- Sb4AlP4As (#119): HSE theoretical band gap 0.0 eV
- Pb2AlTaO6 (#225): revTPSS theoretical smallest direct gap 2.643 eV
- 3R-MoS2, -2.4% biaxial strain in the (0001) plane: rev-vdW-DF2 volume 17 Å³ per atom [lab value: unstrained MoS2 (R3m): volume 17.61 Å³/atom (diffraction)]
- Ir8PdPt (#83): AM05 volume 14 Å³ per atom
- Cd2Zn4Se4STe (P1): GGA-PBEsol formation energy -0.6 eV per atom
- InSbSSe2 (#156): rVV10 elastic constant C13 20.14 GPa, elastic constant C33 48.08 GPa, elastic constant C44 8.70 GPa, Poisson's ratio (Hill average) 0.361
- Co2AlSi2 (P-3m1), -0.75% biaxial strain in the (10-10) plane: r²SCAN+rVV10 density of states within about 0.2 eV of the Fermi level 0.283 states/eV per atom
- TaNb3BiN3 (#8): LDA volume 15 Å³ per atom
- Mo2PtRh (#65): HSE theoretical band gap 0.0 eV
- PbCd3Zn2Se6 (Cm): r²SCAN+SOC volume 27 Å³ per atom
- MnRu2Sn (#123): HSE density of states within about 0.4 eV of the Fermi level 0.355 states/eV per atom, spin polarisation near the Fermi level 34.88 %, highest zone-centre vibration of the computed cell 266.6 cm⁻¹, largest spin moment on one atom 4.185 μB [lab value: MnRu2Sn (Fm-3m): ordered moment 3.4 μB (for Mn, 15 K, neutron powder diffraction)]
- Zr2Ga (#140): optB86b-vdW density of states within about 0.2 eV of the Fermi level 1.024 states/eV per atom